DFT results

PBE predicts that nitrogen-site oxygen (ON) in Hf2N2S (P6_3/mmc) (1 of 12 replaced) has a substitutional energy of -2.0 eV.
PBE predicts that a TiMnSb2(11-20) slab (P-3m1) (8.0 Å thin film) has an electronic DOS in a window of about ±0.2 eV centered on the Fermi energy of 0.711 states/eV per atom, a spin polarization ratio near the Fermi energy of 7.56 % and a maximum atom-resolved spin moment of 3.698 μB.
WC gives an AlScN2(11-20) slab (R-3m) (9.2 Å thin film) a calculated lowest direct bandgap of 1.394 eV.
PBEsol gives Pt2Co3Ni3 (C2/m) a ΔEf of 0.0 eV per atom.
rVV10 gives a 2D sheet of PbGeSi6C6Sn2 (Pm) (layer number N = 1) an average distance from each atom to its closest neighbor of 2.026 Å, a thickness between the outermost atoms of 11.40 Å, a cell length a of 3.250 Å and a unit cell dimension b of 5.394 Å.
MACE-MPA-0 (machine-learned potential) predicts that an orthorhombic IrSi(001) slab (9.4 Å thin film) has a surface energy per unit area of 2.1 J m-2.
r2SCAN+D3(BJ) gives a 2D sheet of Ga4Se3S (Cm) (4-layer) a cleaving energy of 0.3 J m-2.
PBE predicts that the (11-20) surface of Nb3VC2 (P3m1) (7.7 Å film) has a work function Φ of 3.4 eV.
PBE predicts that a 2D sheet of GeYSbTe4 (remark: doubtful) has a work function Φ of 3.5 eV.
PBEsol predicts that a CuAu3(110) slab (P4/mmm) (6.1 Å thin film) has a work function Φ of 5.1 eV.
r2SCAN gives NbTa2CN2 (Amm2) an electronic DOS in a window of about ±0.2 eV centered on the Fermi energy of 0.218 states/eV per atom.
Experimentally, HfGeO4 (I41/a) has a = 4.85, c = 10.5 Å (scheelite). PBE predicts that HfGeO4 (I4_1/a) has a cell length a of 4.900 Å and a unit cell dimension c of 10.64 Å.
PBEsol predicts that MgGeO3 (C2/m) has a closest atom–atom distance of 1.738 Å.
r2SCAN predicts that germanium-site silicon (SiGe) in B20 CoGe (1 of 16 replaced) has a calculated electronic gap between occupied and empty levels of 0.000 eV.
LDA gives a 2D sheet of GaIn5Se5S (Cm) (2-layer) (remark: doubtful) a valence band maximum below the vacuum level of 5.7 eV.
In experiments on BaSi2 (P-3m1), the volume is 25.20 Å³/atom (diffraction). PET-MAD-S 1.6 (machine-learned potential) gives BaSi2 (P4332) a cell volume per atom of 25 Å3/atom.
optB86b-vdW predicts that a 2D sheet of MoWS3Se (Pm) (3-layer) (remark: doubtful) has an electron affinity χ of 5.2 eV.
PBE+D3(BJ) gives a 2D sheet of tetradymite Bi2Te2S (2-layer) an average electron effective mass of 0.08 mₑ.
HSE06@PBE gives Ge3Si (Imm2) a calculated lowest direct bandgap of 0.655 eV.
In the lab, In0.5Ga0.5N (alloy, wurtzite, P63mc) shows a band gap of 1.75 eV (film, 295 K, optical absorption). HSE06@PBE predicts that a GaInN2(11-20) slab (P3m1) (8.3 Å thin film) has a calculated lowest direct bandgap of 1.778 eV.
CHGNet 0.3.0 (machine-learned potential) predicts that a Li4NH(001) slab (I4_1/a) (7.4 Å thin film) has a surface energy per unit area of 0.5 J m-2.
PBEsol gives a NbTiCN(11-20) slab (R3m) (6.1 Å thin film) an electronic DOS in a window of about ±0.2 eV centered on the Fermi energy of 0.428 states/eV per atom.
Experiment gives HgSe (F-43m) an ionisation energy of 5.8 eV (photoelectric threshold). r2SCAN predicts that a zinc blende HgSe(110) slab (F-43m) (17.4 Å thin film) has a valence band maximum below the vacuum level of 5.5 eV.
RPBE gives a sheet of WTe2 an electron affinity χ of 3.3 eV.
Experimentally, SnO2 (Pbcn) has a band gap of 3.74 eV (film, optical transmission). LDA gives an α-PbO2-type SnO2(001) slab (Pbcn) (7.9 Å thin film) a calculated electronic band gap of 0.7 eV.
MACE-MPA-0 (machine-learned potential) predicts that AgCu2Sn (Cmcm) has a ΔEf of 0.0 eV per atom.
PBE predicts that a GeSiC(11-20) slab (P3m1) (6.7 Å thin film) has a work function Φ of 4.5 eV.
PBE+D3(BJ) predicts that a sheet of Sn2GeSe6 (P-31m) (3 layers) has an average distance from each atom to its closest neighbor of 2.622 Å, a thickness between the outermost atoms of 15.19 Å and a mean layer spacing of 6.028 Å.
optB88-vdW+U gives tavorite LiHFePO5 (remark: not the ground state) a maximum atom-resolved spin moment of 4.354 μB.
PBE gives a (010) film of ZrSi (about 8 Å thick) a work function Φ of 3.5 eV.
r2SCAN gives silicon-site indium (InSi) in chalcopyrite MgSiP2 (In doping level: 25%) (remark: doubtful: the moment doesn't fit the electron count, so bands are partly filled on this k-mesh) a net spin magnetic moment per cell of 0.578 μB and a maximum atom-resolved spin moment of 0.071 μB.
PET-MAD-S 1.6 (machine-learned potential) predicts that a 2D sheet of SnTiS4 (P2/m) (layer number N = 1) (remark: doubtful: it includes the strain energy of another functional's geometry) has a ΔEf of -1.0 eV per atom.